- FeNi3S8 (R-3): WC density of states N(E) averaged over approximately EF ± 0.4 eV 0.689 states/eV per atom
- Ir2Hg2O7 (Fd-3m): DFT (PBE) calculated density 10.87 g cm⁻³, mean NN distance 2.034 Å, a-axis length 10.31 Å, average of the 6 shortest interatomic distances from the Ir site 1.960 Å
- Ga3SbAs2 (P3m1): DFT (PBEsol) bulk modulus K 61 GPa
- zinc blende indium monoarsenide (F-43m), -1% biaxial strain in the (001) plane: hybrid DFT (HSE06) calculated band gap 0.46 eV; vs observed: unstrained InAs (F-43m): band gap 0.36 eV
- TiSi (Cmmm), -1.5% biaxial strain in the (001) plane: optB88-vdW density of states N(E) averaged over approximately EF ± 0.2 eV 0.568 states/eV per atom, energy difference ΔE with respect to the unstrained lattice 3.559 meV atom⁻¹, mean in-plane stress (negative in compression) -2.657 GPa
- LiZnAuSn (F-43m): r2SCAN+SOC atomic volume 17.3 Å3/atom
- GdRu2Ge2 (I4/mmm): WC net spin moment 1.44 μB/atom; vs observed: saturation moment per atom 1.4 μB (in a saturating field, 2 K, vibrating-sample magnetometry)
- AgCrTe2 (P-3m1): HSE03 net spin moment 0.76 μB/atom
- Mg10Al3Tl (Cm): PET-MAD-S 1.6 (machine-learned potential) G_Hill 23.88 GPa, isotropic Young's modulus in the Voigt–Reuss–Hill (VRH) scheme 61.05 GPa, VRH Poisson's ratio 0.278, longitudinal sound speed in the polycrystalline material 5.171 km s⁻¹, speed of sound (shear waves, polycrystal) 2.866 km s⁻¹, Debye temperature from elastic constants 341.5 K
- MnTe (I-4m2): RPBE net spin moment 0.00 μB/atom
- anatase (titanium(IV) oxide), -2.4% uniaxial strain along [001]: rev-vdW-DF2 energy difference ΔE with respect to the unstrained lattice 2.543 meV atom⁻¹, σ (uniaxial, tension positive) -2.985 GPa
- TiS2 (P-3m1): optB88-vdW atomic volume 19.2 Å3/atom; vs observed: volume 18.96 Å³/atom (diffraction)
- BaMn3V4O12 (P1): DFT (r2SCAN) net spin moment 0.95 μB/atom
- ZnSnO2 (P4mm): HSE06@PBE calculated band gap 2.19 eV
- Ga3PAs2 (P3m1): DFT (PBEsol) formation energy per atom -0.33 eV atom⁻¹
- CdSn2O3 (C2/m), +2.4% uniaxial strain along [010]: DFT (r2SCAN) atomic volume 18.0 Å3/atom
- CoNi3GeSi3 (Pm): MACE-MPA-0 (machine-learned potential) (remark: without LO-TO splitting) highest-frequency Γ mode without LO–TO splitting 365 cm-1
- GeSiO4 (Cmmm), +1% biaxial strain in the (001) plane: PBE0@PBE calculated smallest valence-to-conduction band gap at the same k-point 5.667 eV
- AgGaSSe (P3m1): r2SCAN+rVV10 calculated band gap 0.00 eV; vs observed: AgGaSSe (alloy, I-42d): band gap 2.33 eV (nanostructure, UV-vis absorption edge extrapolation)
- KBiCl4, atomically thin sheet: HSEsol ionization potential 8.13 eV
- RuIrO4 (P21/c): vdW-DF (remark: doubtful: it includes the strain energy of another functional's geometry) formation energy per atom -1.04 eV atom⁻¹
- Nb4Zn3Al6Si3 (Pmm2): PET-OMat-S (machine-learned potential) G_Hill 84.10 GPa, isotropic Young's modulus in the Voigt–Reuss–Hill (VRH) scheme 207.3 GPa
- CdZnS2 (P3m1): DFT (PBEsol) (remark: without LO-TO splitting) highest-frequency Γ mode without LO–TO splitting 335 cm-1
- CoNiSi2 (Pmn2_1), +1% biaxial strain in the (001) plane: DFT (PBEsol) atomic volume 11.7 Å3/atom
- SiO2 (silicon(IV) oxide) (P6_422): DFT (PBEsol) calculated smallest valence-to-conduction band gap at the same k-point 5.733 eV; vs observed: SiO2 (P42/mnm): optical gap 8.75 eV (single crystal, 290 K, optical absorption threshold)
- rock salt sodium bromide: AM05 formation energy per atom -1.59 eV atom⁻¹; vs observed: formation enthalpy -361 kJ/mol (cubic, 298 K)
- Ba2CuTe3 (P-6): DFT (PBE) atomic volume 49.5 Å3/atom
- ZnNi3O4 (R-3m), +2% biaxial strain in the (0001) plane: PBE0 calculated band gap 4.45 eV
- Hf2VCN2 (P3m1): DFT (PBE) atomic volume 11.0 Å3/atom
- half-Heusler TiPtSn (F-43m): DFT (r2SCAN) calculated smallest valence-to-conduction band gap at the same k-point 1.669 eV
- Ta6NbC7 (R-3m), at 12 GPa: MACE-MPA-0 (machine-learned potential) atomic volume 10.9 Å3/atom
- Ga5P2Bi3 (Imm2), -3% biaxial strain in the (100) plane: PET-OMAD-S (machine-learned potential) atomic volume 25.4 Å3/atom